First-principles data

Compound	Symmetry	Case	Theory	Remark	Result	experimental value
TiSi₂	#225	-	PBEsol	-	ρ 3.406 g cm⁻³; ⟨dNN⟩ 2.544 Å; lattice parameter a 5.876 Å; mean distance d_avg of the 8 nearest atoms from the Ti site 2.544 Å	TiSi2 (Fddd): density = 4.043 g/cm³
TiTa₂Nb₂N₅	#12	-	PBE	-	cell volume per atom 10.6 A^3/atom	-
La₂Y₂Si₃	#187	-	PET-OMAD-S (machine-learned potential)	-	bulk modulus B 53 GPa	-
rhombohedral Al₄C₃	#166	-1.5% biaxial strain in the (0001) plane	SCAN	-	energy relative to the unstrained structure 7.833 meV/atom; avg. in-plane stress (+ = tension) -7.364 GPa	-
FePdNi₂	#160	-2% uniaxial strain along [0001]	r2SCAN	-	⟨ε⊥⟩ 0.582 %	-
InGa₂N₃	#119	-	GFN1-xTB (tight binding)	without LO-TO splitting	top zone-centre optical mode 472 cm-1	-
As₅SbSe₄Te₅	#8	-	MACE-MPA-0 (machine-learned potential)	-	cell volume per atom 29.5 A^3/atom	-
CuZn₃O₄	#156	-	PBE	-	ρ 5.482 g cm⁻³; ⟨dNN⟩ 1.987 Å; lattice parameter a 3.269 Å; lattice parameter c 10.59 Å; mean distance d_avg of the 4 nearest atoms from the Cu site 1.992 Å	-
Ba2Zr2N3F3	P-4m2	-	PET-MAD-S 1.6+D3(BJ) (machine-learned potential)	-	lowest optical phonon frequency at Γ (imaginary shown as negative) 15.53 cm-1	-
BN	#187	at 1 GPa	GLLB-SC	-	theoretical minimum direct band gap 7.499 eV	BN (hexagonal layered, P63/mmc): smallest direct gap = 6.36 eV (film, 300 K, photocurrent excitation spectroscopy)
CdZnO₂	#123	-	LDA	-	electronic density of states at the Fermi level N(EF) 0.098 states/eV per atom	-
B2 ZrCu	-	-	PBEsol	doubtful	electronic DOS in a window of about ±0.2 eV centered on the Fermi energy 1.363 states/eV per atom; largest on-site spin moment 0.000 μB	-
ZrSSe	-	sheet	PBEsol	doubtful: the k-points may have missed a band edge, or a crossing of bands	electron effective mass m* 0.86 m0	-
Nb2MnB2	P4/mbm	spins alternating (100) planes	PBE	-	total magnetic moment per atom 0.00 μB/atom	-
MoTaN₂	#58	-	PBEsol	-	electronic DOS in a window of about ±0.2 eV centered on the Fermi energy 0.455 states/eV per atom	-
ThRu₂Ge₂	#139	-	PBEsol	-	cell volume per atom 17.8 A^3/atom	-
GaInY₂N₄	#10	-	GW (G0W0@PBE)	-	theoretical minimum direct band gap 2.544 eV	-
Cs₂Zn₃CrP₄	#21	-	PBE	-	largest on-site spin moment 1.880 μB	-
Pb₃S₂Se	#139	+2.4% biaxial strain in the (001) plane, other dimensions held	HSE06@PBE	-	theoretical band-gap energy 0.92 eV	-
Co₅AgCu₂	#6	+1.6% biaxial strain in the (100) plane	MACE-MPA-0 (machine-learned potential)	-	cell volume per atom 12.3 A^3/atom	-
Ti5SnN6	C2/m	+3% biaxial strain in the (001) plane	GFN1-xTB (tight binding)	-	cell volume per atom 9.2 A^3/atom	-
PrAlGe	I41md	-	PET-OMat-S (machine-learned potential)	-	ΔEf -0.69 eV/atom	-
CaPb₂PSb	#156	on the lattice of CaCd2PSb	LDA	-	electronic DOS in a window of about ±0.2 eV centered on the Fermi energy 0.339 states/eV per atom	-
EuGaO₃	#12	-1.6% uniaxial strain along [100]	PBEsol	-	total magnetic moment per atom 1.20 μB/atom	-
Mg₂Zn₃O₅	#44	-	SevenNet-l3i5 (machine-learned potential)	-	ΔEf -1.91 eV/atom	-
NaZnAs	#129	+0.75% biaxial strain in the (001) plane	PBEsol	without LO-TO splitting	top zone-centre optical mode 228 cm-1	-
GeSSe	P2/m	-	optB88-vdW	-	ΔEf -0.21 eV/atom	-
hcp Ru	-	-	PBEsol	-	electronic DOS in a window of about ±0.2 eV centered on the Fermi energy 0.791 states/eV per atom; mean Fermi velocity ⟨vF⟩ 6.595 10⁵ m/s; m.p. 2677 K	melting point = 2310 °C (cph)
BiSbSe₂Te	-	freestanding sheet	RPBE	-	conduction band minimum below the vacuum level 4.30 eV	-
Sc₅YN₆	#12	+3% uniaxial strain along [100]	r2SCAN	-	theoretical band-gap energy 0.28 eV	-
NaBr₂F	#123	at 0.5 GPa	PBEsol0	-	theoretical minimum direct band gap 2.475 eV	-
Ru₉Rh	#187	-2% biaxial strain in the (0001) plane	GFN1-xTB (tight binding)	-	energy relative to the unstrained structure 17.95 meV/atom; avg. in-plane stress (+ = tension) -10.67 GPa	-